Sn2PbSi (11-20) [R3m, #160] (6.7 Å thick film) was studied in GGA-PBEsol, where its mean distance to the nearest neighbour equals 2.719 Å, its distance between the film's outermost nuclei equals 5.465 Å and its shortest distance between two atoms equals 2.602 Å.

Within GGA-PBE, Sc3In2GaN6 [C2/m, #12] is found to have a formation energy of -0.78 eV/atom.

AgAl3 (11-20) [P-6m2, #187] (4.3 Å thick film) was studied in GGA-PBEsol, where its mean distance to the nearest neighbour equals 2.651 Å, its distance between the film's outermost nuclei equals 2.875 Å and its shortest distance between two atoms equals 2.633 Å.

CuCrOS [Pm, #6] was studied in GGA-PBEsol, where its largest spin moment on one atom equals 2.709 μB.

LaTiO3 [I4/mcm] was studied in GGA-PBEsol, where its formation energy equals -3.32 eV/atom.

Within BLYP, the (110) surface of ZrHfN2 [P4/mmm] (9.0 Å film) (remark: doubtful: it includes the strain energy of another functional's geometry) is found to have a surface energy of 0.97 J/m2.

A neutral Ga vacancy in GaAl2As3 [P3m1] (under +1% of biaxial strain in the (0001) plane ({111} on the underlying cubic axes), 54-atom cell, from the pure elements) was studied in GGA-PBEsol (remark: doubtful), where its formation energy equals 3.57 eV.

Within DFT-LDA, a neutral S vacancy in rock-salt YS [Fm-3m] (32-atom cell) is found to have a density of states within about 0.4 eV of the Fermi level of 0.487 states/eV per atom.

Nickel-site copper (next to 2 Fe and 10 Ni) in Ni3Fe [Cmmm, #65] (Cu doping level: 16.7%) was studied in GGA-PBEsol, where its density of states within about 0.4 eV of the Fermi level equals 1.014 states/eV per atom, its spin polarisation near the Fermi level equals -56.19 %, its net spin moment of the cell equals 8.13 μB and its largest spin moment on one atom equals 2.671 μB.

ZrMo2N3 (010) [Cmc2_1, #36] (7.5 Å thick film) was studied in r²SCAN, where its work function equals 4.06 eV.

Within HSE, the (001) surface of Ge (germanium) [P4_32_12, #96] (7.1-Å-thick slab passivated with hydrogen) is found to have an ionization energy of 5.56 eV.

Within GGA-PBEsol, Ga5P2As3 [Imm2, #44] (remark: without LO-TO splitting) is found to have a highest zone-center phonon frequency of 363 cm-1.

Fe5Ni [Cmmm, #65] was studied in EAM (force field), where its shear modulus (Hill average) equals 70.06 GPa, its Young's modulus (Hill average) equals 184.0 GPa, its Poisson's ratio (Hill average) equals 0.313, its longitudinal speed of sound in a polycrystal equals 5.674 km/s, its transverse speed of sound in a polycrystal equals 2.960 km/s and its elastic Debye temperature equals 434.4 K.

When YFeNi4 (alloy, P6/mmm) is measured, the saturation moment per atom is 0.6667 μB (4 K, magnetometry up to 21 kOe). Within GGA-PBEsol, YFeNi4 [P-6m2] is found to have a net magnetic moment of 0.64 μB/atom.

Within rev-vdW-DF2, a nanosheet of RuFeBr6 [R3, #146] (1 monolayer) (remark: doubtful) is found to have a net magnetic moment of 0.46 μB/atom.

A neutral vacant tungsten site in scheelite strontium tungstate [I4_1/a, #88] (24-atom host supercell) was studied in GGA-PBE, where its calculated widest gap near the Fermi level equals 1.893 eV and its calculated gap between filled and empty levels equals 1.893 eV.

Nb3As3I2Br [Cm, #8] was studied in GGA-PBE, where its density equals 6.039 g/cm³, its mean distance to the nearest neighbour equals 2.607 Å, its lattice constant a equals 19.70 Å, its lattice constant b equals 3.506 Å, its lattice constant c equals 6.673 Å and its β of the conventional cell equals 92.42 °.

Within GGA-PBEsol, Pb substituting for Mg in Mg2WB6 [P6/mmm] (1 in 8) is found to have a substitution energy of 3.75 eV.

Within GGA-PBEsol, ScInN2 (11-20) [R-3m, #166] (8.1 Å thick film) is found to have a work function of 4.19 eV.

A neutral mercury-on-arsenic antisite defect (site 2 of 2) in aktashite (Cu6Hg3As4S12) (25-atom host supercell) was studied in GGA-PBEsol, where its mean outward shift of the defect site's first shell of neighbours equals 0.305 Å and its largest shift of a host atom equals 0.352 Å.

The (11-20) surface of NaCrS2 (sodium chromium disulfide) [P-3m1, #164] (3.5 Å thick film) was studied in MACE-MPA-0 (machine-learned potential), where its surface energy equals 0.46 J/m2.

A nanosheet of Cd2SbPS6 [Cm, #8] (1 monolayer) was studied in PBE+D3, where its formation energy equals -0.31 eV/atom.

Within GGA-PBEsol, ScAl3N4 (11-20) [P3m1, #156] (4.8 Å thick film) is found to have an ionization energy of 4.82 eV.

Within GGA-PBEsol, AlIn5P3As3 [Cm, #8] (remark: doubtful: the gap is so narrow that the bands may be inverted) is found to have a hole mass (harmonic mean over directions) of 0.063 m_e.

Within PBE+D3(BJ), a nanosheet of WMoSSe3 [Pmn2_1, #31] (4-layer-thick film) (remark: doubtful) is found to have a mean electron effective mass of 0.74 m_e.

Within PET-MAD-S 1.6 (machine-learned potential), a neutral vacant tungsten site (site 1 of 2) in W3MoSi8 [Cmmm, #65] (36-atom cell, μ_i = μ_i(pure element)) is found to have a formation energy of 3.75 eV.

Li3In (100) [I4/mmm, #139] (4.2 Å thick film) was studied in GGA-PBE, where its density of states within about 0.2 eV of the Fermi level equals 0.498 states/eV per atom.

A neutral vacant silicon site (site 2 of 3) in Sn2GeSi3N8 [Pm, #6] (28-atom host supercell) was studied in GGA-PBE, where its net spin moment of the cell equals 4 μB and its largest spin moment on one atom equals 0.589 μB.

The (0001) surface of Mn3Pt [P63/mmc] (7.9 Å film) was studied in r²SCAN (remark: doubtful), where its density of states at the Fermi level equals 0.579 states/eV per atom.

Within r²SCAN, a nanosheet of WMoTe4 [Pmma, #51] (2-layer-thick film) is found to have an electron affinity of 3.79 eV.

A (111)-cut slab of Co (cobalt) (~8 Å thick, outermost Co replaced by Pt) was studied in GGA-PBEsol, where its net magnetic moment equals 0.96 μB/atom.

GeSiN2O [Cc] was studied in DFT-LDA, where its volume equals 12.7 Å³/atom.